First-principles data

## Ru2Rh3Co3 in P3m1, ε_biax = +3% in the (0001) plane
WC results
near-Fermi-level density of states (DOS, window half-width ≈ 0.2 eV): 1.298 states/eV per atom
electron spin polarization in an energy window around E_F: -22.36 %
maximum site-projected spin moment: 1.859 Bohr magnetons

## WMo2 in P-3m1, +3.6% biaxial strain in the (0001) plane, other dimensions held
DFT (LDA) results
near-Fermi-level density of states (DOS, window half-width ≈ 0.2 eV): 0.618 states/eV per atom
mean Fermi speed: 6.755 10⁵ m/s

## SnGe3 in P-4m2, uniaxial strain ε = -1% along [110]
DFT (r2SCAN) results
near-Fermi-level density of states (DOS, window half-width ≈ 0.2 eV): 0.025 states/eV per atom

## Cd3Zn5 in Pmm2, under an applied pressure of 3 GPa
AM05 results
near-Fermi-level density of states (DOS, window half-width ≈ 0.2 eV): 0.251 states/eV per atom

## Ca2RuSnO6 in P4/mmm
DFT (PBE) results
near-Fermi-level density of states (DOS, window half-width ≈ 0.2 eV): 0.291 states/eV per atom
electron spin polarization in an energy window around E_F: -33.73 %
maximum site-projected spin moment: 1.030 Bohr magnetons

## In3SbTe6 in R3m, with the lattice vectors of Bi3SbTe6
rev-vdW-DF2 results
near-Fermi-level density of states (DOS, window half-width ≈ 0.2 eV): 0.355 states/eV per atom

## CrH2 in Fm-3m
DFT (r2SCAN) results
remark: not the ground state
near-Fermi-level density of states (DOS, window half-width ≈ 0.2 eV): 0.257 states/eV per atom
mean Fermi speed: 5.018 10⁵ m/s
electron spin polarization in an energy window around E_F: 32.16 %
maximum site-projected spin moment: 2.284 Bohr magnetons

## FePtPdNi in Pmmm
DFT (PBE) results
near-Fermi-level density of states (DOS, window half-width ≈ 0.2 eV): 0.798 states/eV per atom
electron spin polarization in an energy window around E_F: -54.63 %
maximum site-projected spin moment: 3.232 Bohr magnetons

## BaSrMo2O6 in P4/mmm, -3.6% biaxial strain parallel to (001), zero out-of-plane strain
DFT (PBE) results
near-Fermi-level density of states (DOS, window half-width ≈ 0.2 eV): 0.341 states/eV per atom
E(ε) − E(0): 54.06 meV/atom
average in-plane stress (σ_xx + σ_yy)/2 (tensile > 0): -19.95 GPa

## Sn2SbNbO6 in Pmm2
DFT (PBEsol) results
near-Fermi-level density of states (DOS, window half-width ≈ 0.2 eV): 0.238 states/eV per atom

## NaLiHg in P-6m2, on the lattice of NaAuHg
DFT (PBEsol) results
near-Fermi-level density of states (DOS, window half-width ≈ 0.2 eV): 0.485 states/eV per atom
mean Fermi speed: 7.077 10⁵ m/s

## KNaPbN2 in P-4m2, uniaxially strained by +1.5% along [110], zero transverse strain
rev-vdW-DF2 results
remark: doubtful
near-Fermi-level density of states (DOS, window half-width ≈ 0.2 eV): 0.196 states/eV per atom

## Ru9Pt in P-6m2, at 1.5 GPa
SCAN results
near-Fermi-level density of states (DOS, window half-width ≈ 0.2 eV): 0.810 states/eV per atom

## Ag4NCl in P-6m2
DFT (r2SCAN) results
near-Fermi-level density of states (DOS, window half-width ≈ 0.2 eV): 0.213 states/eV per atom

## GeSiCSn in P3m1
DFT (r2SCAN) results
near-Fermi-level density of states (DOS, window half-width ≈ 0.2 eV): 0.171 states/eV per atom

## ZrTi2Cr2N5 in R3m, uniaxially strained by +3% along [0001], zero transverse strain
DFT (PBE) results
near-Fermi-level density of states (DOS, window half-width ≈ 0.2 eV): 0.355 states/eV per atom
electron spin polarization in an energy window around E_F: -22.86 %
maximum site-projected spin moment: 2.427 Bohr magnetons
E(ε) − E(0): 9.880 meV/atom
uniaxial normal stress (compression negative): 11.03 GPa

## LiRhAl2 in Fm-3m
DFT (LDA) results
near-Fermi-level density of states (DOS, window half-width ≈ 0.2 eV): 0.373 states/eV per atom
mean Fermi speed: 8.076 10⁵ m/s

## LuNbTe2 in P-3m1
LAK results
near-Fermi-level density of states (DOS, window half-width ≈ 0.2 eV): 0.392 states/eV per atom
mean Fermi speed: 3.190 10⁵ m/s

## NaYBiI in P4/mmm
DFT (PBE) results
remark: doubtful
near-Fermi-level density of states (DOS, window half-width ≈ 0.2 eV): 0.054 states/eV per atom

## GeSb2P2I2 in R3m, with the lattice vectors of SnSb2P2I2
DFT (PBE) results
near-Fermi-level density of states (DOS, window half-width ≈ 0.2 eV): 0.628 states/eV per atom

## Mn6SnGeC2 in P4/mmm
SCAN results
near-Fermi-level density of states (DOS, window half-width ≈ 0.2 eV): 0.826 states/eV per atom
electron spin polarization in an energy window around E_F: -26.76 %
maximum site-projected spin moment: 2.690 Bohr magnetons

## Ga2NP in R3m, at 6 GPa
DFT (r2SCAN) results
near-Fermi-level density of states (DOS, window half-width ≈ 0.2 eV): 0.057 states/eV per atom

## LaO2 in Fm-3m, at 4 GPa
PBEsol+U results
near-Fermi-level density of states (DOS, window half-width ≈ 0.2 eV): 1.696 states/eV per atom
mean Fermi speed: 1.838 10⁵ m/s

## HfNbP2 in P-6m2
DFT (PBEsol) results
near-Fermi-level density of states (DOS, window half-width ≈ 0.2 eV): 0.429 states/eV per atom

## Ga4Sb3As in R3m
DFT (PBEsol) results
remark: doubtful
near-Fermi-level density of states (DOS, window half-width ≈ 0.2 eV): 0.032 states/eV per atom

## Nb3W3Zn4 in Amm2, -1.2% biaxial strain in the (010) plane
DFT (PBEsol) results
near-Fermi-level density of states (DOS, window half-width ≈ 0.2 eV): 0.403 states/eV per atom

## L10 NiPt in P4/mmm
DFT (PBEsol) results
near-Fermi-level density of states (DOS, window half-width ≈ 0.2 eV): 1.516 states/eV per atom
mean Fermi speed: 3.219 10⁵ m/s
electron spin polarization in an energy window around E_F: -45.17 %
maximum site-projected spin moment: 0.683 Bohr magnetons
directionally averaged bare plasma frequency: 7.065 eV
in-plane Drude plasma frequency: 7.188 eV
experiment: Ni0.5Pt0.5 (alloy, Fm-3m): ordered moment = 0.28 μB (for Ni, magnetic diffuse neutron scattering)

## TaNb2N3 in P-6m2
rev-vdW-DF2 results
remark: doubtful
near-Fermi-level density of states (DOS, window half-width ≈ 0.2 eV): 0.086 states/eV per atom

## fcc Al, face-centered cubic starting structure
DFT (PBE) results
near-Fermi-level density of states (DOS, window half-width ≈ 0.2 eV): 0.411 states/eV per atom
mean Fermi speed: 14.32 10⁵ m/s
Hill shear modulus: 28.78 GPa
aggregate Young's modulus Y (VRH): 77.00 GPa
c11: 112.1 GPa
c12: 62.62 GPa
experiment: shear modulus = 26 GPa (typical value), Young's modulus = 69 GPa (wire), C11 = 107 GPa (single crystal, 300 K), C12 = 62.2 GPa (single crystal, 293 K, isothermal)

## WC-type TaAs
DFT (LDA) results
near-Fermi-level density of states (DOS, window half-width ≈ 0.2 eV): 0.143 states/eV per atom

## Sn in Pm-3m
WC results
near-Fermi-level density of states (DOS, window half-width ≈ 0.2 eV): 0.554 states/eV per atom
mean Fermi speed: 13.37 10⁵ m/s

## LaMn2Si2 in I4/mmm, uniaxial strain ε = +1.5% along [110]
DFT (PBE) results
remark: doubtful: the differences between the cells may be largely numerical noise or rounding
near-Fermi-level density of states (DOS, window half-width ≈ 0.2 eV): 0.612 states/eV per atom